Simulation summary

DFT-PBE run on Al4NPSb2 (space group #160) finished: density of states N(E) averaged over approximately E_F ± 0.2 eV = 0.168 states/eV per atom
DFT-PBEsol run on WO3 (space group Pm-3m), +0.5% biaxial strain in the (001) plane finished: crystal density = 6.945 g/cm³, average nearest-neighbor distance = 1.905 Å, shortest W nearest-neighbour distance = 1.899 Å, longest center-to-vertex distance in the W coordination polyhedron = 1.910 Å, ε_⊥ (normal to the (001) plane) = -0.070 %; vs measured: unstrained WO3 (P21/c): density 7.16 g/cm³
DFT-PBEsol run on SSeW (space group #6) finished: theoretical E_gap = 0.80 eV; vs measured: SSeW (P3m1): optical gap 1.89 eV (film, 1 layer, 4 K, reflectance contrast and photoluminescence)
DFT-PBE run on Br3Cl3Cs2Ge2 (space group #99) finished: theoretical smallest direct gap = 0.541 eV
SevenNet-l3i5 (machine-learned potential) run on Cs2N2OZn3 (space group #191) (remark: without LO-TO splitting) finished: highest-frequency Γ mode without LO–TO splitting = 759 cm^-1
HSEsol run on cubic perovskite potassium trifluoronickelate finished: theoretical E_gap = 5.97 eV; vs measured: band gap 6.2 eV (cubic perovskite, approximate value)
DFT-PBE run on Mn4ScTa (space group #187), (0001)-plane biaxial strain: +0.8% finished: density of states N(E) averaged over approximately E_F ± 0.4 eV = 1.288 states/eV per atom
DFT-PBEsol run on S3SeSn4, 2D sheet (remark: doubtful) finished: EA = 3.45 eV